GeSn3Si2N8 (space group C2), (001)-plane biaxial strain: +1.5%, cell clamped out of plane | SevenNet-l3i5 (machine-learned potential) | E_strained − E_unstrained: 6.276 meV/atom | mean in-plane stress σ_∥ (positive = tensile): 5.116 GPa
SrCaSn2O6 (space group P4/mmm) | rigid-ion Morse (force field) | K_0: 157 GPa
Ca2OF2 (space group Cmmm) | HSE06@PBE | calculated E_g: 4.78 eV
InGaTe3 (space group R32) | MACE-MPA-0 (machine-learned potential) | C11: 51.62 GPa | C12: 57.17 GPa | C13: 25.81 GPa | C33: 48.72 GPa | C44: -9.38 GPa
ScMn5Sn2C2 (space group I4/mmm), biaxially strained by +1.5% in the (110) plane | PBE (remark: doubtful) | density of electronic states g(E) within roughly 0.2 eV on either side of the Fermi level: 0.792 states/eV per atom
KMnGaF6 (space group Imma) | r2SCAN | net magnetization: 0.00 μB/atom
ordered AlAs0.5Sb0.5 (space group R3m) | PBEsol | K_0: 61 GPa
InGa3P3As (space group P3m1) | LDA | cell volume per atom: 21.8 A^3/atom
ordered Si0.5Ge0.5 (space group P63mc), biaxially strained by -4.5% in the (0001) plane | PBE (remark: doubtful: differences from other cells or methods may come from unequal k-meshes, smearings or other settings; without LO-TO splitting) | maximum zone-center phonon frequency (no LO-TO splitting): 514 1/cm [observed: Si0.5Ge0.5 (diamond-type random alloy, Fd-3m): highest zone-centre phonon = 490 cm⁻¹ (film, 300 K, Raman scattering)]
roquesite (copper indium disulfide), biaxially strained by -3% in the (100) plane | PET-OMat-S (machine-learned potential) | E_strained − E_unstrained: 8.677 meV/atom | mean in-plane stress σ_∥ (positive = tensile): -2.165 GPa
Mn2FeCo3Ni6 (space group Pmm2), biaxially strained by +0.8% in the (001) plane | MACE-MPA-0 (machine-learned potential) | cell volume per atom: 11.4 A^3/atom
Cd2AsBr (space group P3m1), (0001)-plane biaxial strain: +1%, cell clamped out of plane | PBEsol | average nearest-neighbor distance: 2.641 Å | distance from cadmium to the closest atom in its first coordination shell: 2.543 Å | longest center-to-vertex distance in the Cd coordination polyhedron: 2.596 Å
TiBiFe2O6 (space group R3) | PBEsol | density of electronic states g(E) within roughly 0.2 eV on either side of the Fermi level: 0.778 states/eV per atom | spin polarization around the Fermi energy: 17.89 % | maximum site-projected spin moment: 3.539 μB
TaMo3Se8 (space group Imm2), biaxially strained by -0.5% in the (010) plane | PBE+D3(BJ) | calculated E_g: 0.00 eV
TiGeO4 (space group Cmmm), biaxially strained by -0.5% in the (010) plane | PBEsol | lattice parameter a: 6.367 Å | unit-cell parameter b: 6.435 Å | cell parameter along the c axis: 2.882 Å | mass per unit volume: 5.189 g/cm³ | average nearest-neighbor distance: 1.905 Å | distance from oxygen to the closest atom in its first coordination shell: 1.895 Å
PdCo3GeSi3 (space group R3) | PBEsol | density of electronic states g(E) within roughly 0.2 eV on either side of the Fermi level: 0.427 states/eV per atom
CuB2I8 (space group P-3m1) | PBE+D3(BJ) | density of electronic states g(E) within roughly 0.4 eV on either side of the Fermi level: 0.451 states/eV per atom
ScInN2 (space group C2/m), -0.8% uniaxial strain along [001] | PBE (remark: doubtful: the differences between the cells may be largely numerical noise or rounding) | hole effective mass (harmonic mean over directions): 0.546 m_e
Mn2FeNi3 (space group Pmmm), -1% [100] uniaxial strain | PBEsol | cell volume per atom: 10.5 A^3/atom
ZrFe6Si6 (space group Cmmm), +0.75% [1-100] uniaxial strain | PET-OMat-S (machine-learned potential) | cell volume per atom: 12.4 A^3/atom
Cr2Bi (space group I4/mmm) | PBEsol (remark: doubtful) | ΔE_f: 0.74 eV per atom
tungsten monophosphide (WP) (space group P-6m2) | PBEsol | elastic Debye temperature θ_D: 476.1 K [observed: WP (Pnma): Debye temperature = 472 K (single crystal, calorimetric, low-temperature specific heat)]
Si3C2 (space group Imm2) | GFN1-xTB (tight binding) | cell volume per atom: 13.5 A^3/atom
Nb3TiO8 (space group Cmmm), -1.5% [010] uniaxial strain | MACE-MPA-0 (machine-learned potential) | cell volume per atom: 11.8 A^3/atom